Computed values

With r2SCAN+U, we obtain for F2MnNiO2 (No. 13) (at 600 K) a lattice thermal conductivity (a) of 6.1 W/(m K), a lattice thermal conductivity (b) of 6.4 W/(m K) and a lattice thermal conductivity (c) of 9.0 W/(m K).

Calculations on AlSb3Sr3 (No. 64) (at 600 K) with r2SCAN+rVV10 yield a lattice thermal conductivity of 0.82 W/(m K), an isotopically pure lattice thermal conductivity of 0.82 W/(m K), a lattice thermal conductivity in 100 nm grains of 0.67 W/(m K), a lattice thermal diffusivity of 0.68 mm²/s, an isochoric heat capacity of 1.20 MJ/(m³ K) and a heat capacity weighted anharmonic linewidth percent of frequency of 3.2.

With DFT (r2SCAN), we obtain for Ca2NbO6Pd (No. 11) (at 300 K) a lattice thermal conductivity of 5.2 W/(m K), an isotopically pure lattice thermal conductivity of 5.2 W/(m K), a lattice thermal conductivity in 100 nm grains of 3.9 W/(m K), a lattice thermal diffusivity of 1.9 mm²/s, an isochoric heat capacity of 2.73 MJ/(m³ K) and a heat capacity weighted anharmonic linewidth percent of frequency of 2.2.

With DFT (r2SCAN), we obtain for Zn2GeO4 (P4122) (at 600 K) a lattice thermal conductivity of 5.3 W/(m K), an isotopically pure lattice thermal conductivity of 5.4 W/(m K), a lattice thermal conductivity in 100 nm grains of 3.4 W/(m K), a lattice thermal diffusivity of 1.4 mm²/s, an isochoric heat capacity of 3.69 MJ/(m³ K) and a heat capacity weighted anharmonic linewidth percent of frequency of 4.6.

Calculations on BiMg2Na3O6 (No. 12) (at 600 K) with DFT (r2SCAN) yield a lattice thermal conductivity (a) of 3.5 W/(m K), a lattice thermal conductivity (b) of 3.2 W/(m K) and a lattice thermal conductivity (c) of 2.3 W/(m K).

With DFT (r2SCAN), we obtain for Cd5OS4 (I-4m2) (at 300 K) a lattice thermal conductivity (a) of 6.7 W/(m K), a lattice thermal conductivity (b) of 6.7 W/(m K) and a lattice thermal conductivity (c) of 4.4 W/(m K).

Calculations on ScSiTe3 (P-31m) (at 600 K) with r2SCAN+rVV10 yield a lattice thermal conductivity (a) of 3.2 W/(m K), a lattice thermal conductivity (b) of 3.2 W/(m K) and a lattice thermal conductivity (c) of 0.66 W/(m K).

With r2SCAN+U, we obtain for KMnNaO2 (No. 66) (at 300 K) a lattice thermal conductivity (a) of 1.3 W/(m K), a lattice thermal conductivity (b) of 1.4 W/(m K) and a lattice thermal conductivity (c) of 1.9 W/(m K).

Calculations on Gd2GeI2 (No. 164) (at 600 K) with r2SCAN+rVV10 yield a lattice thermal conductivity (a) of 3.4 W/(m K), a lattice thermal conductivity (b) of 3.4 W/(m K) and a lattice thermal conductivity (c) of 0.43 W/(m K).

Experimentally, LiYF4 (I41/a) has a thermal conductivity of 7.2 W/(m K) (single crystal, in the basal plane) and a thermal conductivity of 7.2 W/(m K) (along c, 300 K). With DFT (r2SCAN), we obtain for LiYF4 (I41/a) (at 300 K) a lattice thermal conductivity (a) of 5.3 W/(m K), a lattice thermal conductivity (b) of 5.3 W/(m K) and a lattice thermal conductivity (c) of 6.6 W/(m K).

With r2SCAN+rVV10, we obtain for CaY2Te4 (P2/m) (at 600 K) a lattice thermal conductivity (a) of 1.9 W/(m K), a lattice thermal conductivity (b) of 2.3 W/(m K) and a lattice thermal conductivity (c) of 1.4 W/(m K).

With r2SCAN+rVV10, we obtain for InSeSn (No. 164) (at 600 K) (remark: metallic, and in good metals electrons carry most of the heat; the lattice part leaves out scattering by electrons, so may be too high) a lattice thermal conductivity (a) of 2.4 W/(m K), a lattice thermal conductivity (b) of 2.4 W/(m K) and a lattice thermal conductivity (c) of 0.66 W/(m K).

Calculations on BaO5PdPr2 (No. 127) (at 600 K) with DFT (r2SCAN) yield a lattice thermal conductivity (a) of 1.6 W/(m K), a lattice thermal conductivity (b) of 1.6 W/(m K) and a lattice thermal conductivity (c) of 1.5 W/(m K).

With DFT (r2SCAN), we obtain for SrTiSi3O9 (P-6c2) (at 600 K) a lattice thermal conductivity of 2.0 W/(m K), an isotopically pure lattice thermal conductivity of 2.0 W/(m K), a lattice thermal conductivity in 100 nm grains of 1.9 W/(m K), a lattice thermal diffusivity of 0.71 mm²/s, an isochoric heat capacity of 2.79 MJ/(m³ K) and a heat capacity weighted anharmonic linewidth percent of frequency of 4.5.

With DFT (r2SCAN), we obtain for Eu2HoTaO6 (P21/c) (at 600 K) a lattice thermal conductivity of 2.1 W/(m K), an isotopically pure lattice thermal conductivity of 2.2 W/(m K), a lattice thermal conductivity in 100 nm grains of 1.8 W/(m K), a lattice thermal diffusivity of 0.76 mm²/s, an isochoric heat capacity of 2.84 MJ/(m³ K) and a heat capacity weighted anharmonic linewidth percent of frequency of 6.5.

Calculations on N3WY (No. 15) (at 300 K) with DFT (r2SCAN) yield a lattice thermal conductivity of 7.1 W/(m K), an isotopically pure lattice thermal conductivity of 7.1 W/(m K), a lattice thermal conductivity in 100 nm grains of 4.5 W/(m K), a lattice thermal diffusivity of 3.5 mm²/s, an isochoric heat capacity of 2.01 MJ/(m³ K) and a heat capacity weighted anharmonic linewidth percent of frequency of 1.7.

Calculations on Ba2MnS3 (No. 62) (at 300 K) with r2SCAN+rVV10 yield a lattice thermal conductivity (a) of 2.2 W/(m K), a lattice thermal conductivity (b) of 3.3 W/(m K) and a lattice thermal conductivity (c) of 1.9 W/(m K).

With DFT (r2SCAN), we obtain for O8SnW2 (No. 13) (at 600 K) a lattice thermal conductivity (a) of 4.8 W/(m K), a lattice thermal conductivity (b) of 3.8 W/(m K) and a lattice thermal conductivity (c) of 5.0 W/(m K).

With DFT (r2SCAN), we obtain for D022 vanadium trialuminide (at 600 K) (remark: metallic, and in good metals electrons carry most of the heat; the lattice part leaves out scattering by electrons, so may be too high) a lattice thermal conductivity (a) of 22 W/(m K), a lattice thermal conductivity (b) of 22 W/(m K) and a lattice thermal conductivity (c) of 12 W/(m K).

Calculations on BaTm2O4 (Pnma) (at 300 K) with DFT (r2SCAN) yield a lattice thermal conductivity of 7.0 W/(m K), an isotopically pure lattice thermal conductivity of 7.1 W/(m K), a lattice thermal conductivity in 100 nm grains of 4.6 W/(m K), a lattice thermal diffusivity of 3.0 mm²/s, an isochoric heat capacity of 2.35 MJ/(m³ K) and a heat capacity weighted anharmonic linewidth percent of frequency of 2.1.

Calculations on KO2Tl (No. 166) (at 300 K) with DFT (r2SCAN) yield a lattice thermal conductivity (a) of 5.4 W/(m K), a lattice thermal conductivity (b) of 5.4 W/(m K) and a lattice thermal conductivity (c) of 3.3 W/(m K).

Calculations on ordered Hf0.5Zr0.5SiO4 (No. 119) (at 600 K) with DFT (r2SCAN) yield a lattice thermal conductivity of 8.2 W/(m K), an isotopically pure lattice thermal conductivity of 8.3 W/(m K), a lattice thermal conductivity in 100 nm grains of 6.0 W/(m K), a lattice thermal diffusivity of 2.5 mm²/s, an isochoric heat capacity of 3.34 MJ/(m³ K) and a heat capacity weighted anharmonic linewidth percent of frequency of 2.1.

Calculations on AlFeO4Zn (No. 74) (at 300 K) with r2SCAN+U yield a lattice thermal conductivity (a) of 22 W/(m K), a lattice thermal conductivity (b) of 22 W/(m K) and a lattice thermal conductivity (c) of 22 W/(m K).

Calculations on LaMnO4 (P21/c) (at 300 K) with r2SCAN+U yield a lattice thermal conductivity (a) of 2.5 W/(m K), a lattice thermal conductivity (b) of 1.9 W/(m K) and a lattice thermal conductivity (c) of 2.2 W/(m K).